Calculated properties

| Crystal | Symmetry | Case | Theory | Volume [Å³/atom] | measured |
|---|---|---|---|---|---|
| cuprite-type Ag2O | - | (001) plane strained biaxially by +0.8% | LDA | 17.0 | unstrained Ag2O (Pn-3m): volume = 17.98 Å³/atom (diffraction) |
| Fe2SeTe | No. 187 | - | PBE | 17.5 | - |
| MnBr2 | No. 12 | (001) plane strained biaxially by +0.8% | rVV10 | 27.1 | - |
| Pt5Ni3Ge2Si6 | No. 6 | - | PBE | 14.6 | - |
| Hg5Zn3SSe7 | No. 160 | - | vdW-DF-cx | 27.1 | - |
| MnZnOS | P3m1 | -1.5% uniaxial strain along [0001] | PBE | 16.7 | - |
| TaS2 | R-3m | - | LDA | 18.5 | TaS2 (Fmm2): volume = 35.06 Å³/atom (diffraction) |
| Ta3AlC2 MAX phase | - | uniaxial strain ∥ [1-100]: -1% | PET-MAD-S 1.6 (machine-learned potential) | 13.1 | unstrained Ta3AlC2 (P63/mmc): volume = 13.18 Å³/atom (293 K, diffraction) |